| crystal | symmetry | case | observed | functional | remark | V/N [Å³/atom] |
|---|---|---|---|---|---|---|
| FeGaGe | F-43m | - | - | DFT-LDA | - | 14 |
| InAl5P3N3 | P3m1 | - | - | PET-MAD-S 1.6 (machine-learned potential) | - | 16 |
| GeSn6C | P3m1 | ε_biax = +2.4% in the (0001) plane | - | HSE03 | - | 30 |
| cadmium diarsenide | I4122 | 1.5 GPa | - | DFT (PBEsol) | - | 24 |
| AuSnAs | P3m1 | - | - | DFT-LDA | - | 21 |
| MgYCuP2 | Cm | - | - | HSE12+SOC | - | 19 |
| Cd2MnS3 | P63mc | ε_biax = +3% in the (11-20) plane | - | DFT (PBEsol) | not the ground state | 24 |
| B5N3Sb2 | Imm2 | - | - | DFT (r2SCAN) | - | 11 |
| PbTe2 | I4/mcm | - | - | rMS-RPBEl | - | 34 |
| Ca3Au2 | P-3m1 | - | - | DFT (r2SCAN) | - | 28 |
| Hf2ZrIr6Pt3 | C2/m | ε_biax = +1.5% in the (001) plane | - | AM05 | - | 16 |
| 2H-barium nickel trioxide | - | ε_biax = +2% in the (0001) plane | unstrained BaNiO3 (P63/mmc): volume 13.20 Å³/atom (diffraction) | DFT (PBEsol) | - | 13 |
| InGa2PBi2 | I-4m2 | - | - | PET-OMat-S (machine-learned potential) | - | 31 |
| Sr2CaPbTe4 | P2/m | - | - | PET-OMAD-S (machine-learned potential) | - | 34 |
| Mo2SSe2Te | Pm | ε_biax = +2% in the (001) plane | - | HSE06+D3 | - | 21 |
| CaHfSe3 | P-1 | - | - | optPBE-vdW | - | 27 |